Simulation summary

According to DFT-r2SCAN, La2Ru2In (Immm) has an atomic volume of 24 Å³ per atom. In the lab, C4H16N10O6S (P-1) shows a volume of 8.96 Å³/atom (120 K, diffraction). At the r²SCAN+rVV10 level, C4H16N10O6S (P-1, #2) shows an atomic volume of 9 Å³ per atom. According to r²SCAN+rVV10, C10H8Br2Cl2CuN2 (P21/c) has an atomic volume of 13 Å³ per atom. According to DFT-r2SCAN, Ni6Zn2B (nickel zinc boride) (Fm-3m, #225) has an atomic volume of 11 Å³ per atom. Measurements on SrCr2O7 (P42/nmc) find a volume of 14.85 Å³/atom (diffraction). At the DFT-r2SCAN level, SrCr2O7 (strontium chromium oxide) (P42/nmc, #137) shows an atomic volume of 15 Å³ per atom. According to DFT-r2SCAN, TiNiPt2 (P4/mmm) has an atomic volume of 14 Å³ per atom. According to DFT-r2SCAN, the Sr-Mg-Zn-Ga compound SrMg2Zn2Ga2 (R-3m, #166) has an atomic volume of 21 Å³ per atom. According to DFT-r2SCAN, the Mg-Rh-Sn compound Mg6RhSn2 (P-62m, #189) has an atomic volume of 21 Å³ per atom. When C6H8MnN10O2 (Aea2) is measured, the volume is 9.71 Å³/atom (113 K, diffraction). At the r²SCAN+rVV10 level, C6H8MnN10O2 (Aea2, #41) shows an atomic volume of 9 Å³ per atom. According to r²SCAN+U, AcAsCrO6 (C2, #5) has an atomic volume of 13 Å³ per atom. At the DFT-r2SCAN level, La3Al2Si3 (lanthanum aluminum silicide) (Cmcm, #63) shows an atomic volume of 24 Å³ per atom. According to r²SCAN+rVV10, Br5I2Mg2Rb3 (I4/mmm, #139) has an atomic volume of 33 Å³ per atom. At the r²SCAN+rVV10 level, LiRhI4 (lithium rhodium iodide) (C2/m, #12) shows an atomic volume of 30 Å³ per atom. According to DFT-r2SCAN, the Sc-Zr-Pd compound Sc3ZrPd2 (P4/mmm, #123) has an atomic volume of 20 Å³ per atom. At the r²SCAN+U level, O24P6V5W (P1, #1) shows an atomic volume of 12 Å³ per atom. At the DFT-r2SCAN level, AgCoCr4Se8 (silver cobalt chromium selenide) (F-43m, #216) shows an atomic volume of 21 Å³ per atom. According to r²SCAN+U, LiAgMn2Cl6 (lithium silver manganese chloride) (R3, #146) has an atomic volume of 22 Å³ per atom. According to DFT-r2SCAN, Ca12Au5N2 (calcium gold nitride) (C2/m, #12) has an atomic volume of 28 Å³ per atom. At the DFT-r2SCAN level, Sr3Cu9Si2 (strontium copper silicide) (Immm, #71) shows an atomic volume of 18 Å³ per atom. According to DFT-r2SCAN, the Nb-W-Mn compound NbWMn4 (F-43m, #216) has an atomic volume of 14 Å³ per atom. At the DFT-r2SCAN level, Pr2Rh3Ge (praseodymium rhodium germanide) (R-3m, #166) shows an atomic volume of 19 Å³ per atom. At the DFT-r2SCAN level, PdAu2Sb4 (palladium gold antimonide) (C2/m, #12) shows an atomic volume of 24 Å³ per atom. At the r²SCAN+rVV10 level, HgCdBr3 (mercury cadmium bromide) (C2/m, #12) shows an atomic volume of 29 Å³ per atom. As measured, BK3O13Sb4 (P-1) has a volume of 14.25 Å³/atom (diffraction). At the DFT-r2SCAN level, BK3O13Sb4 (P-1, #2) shows an atomic volume of 14 Å³ per atom.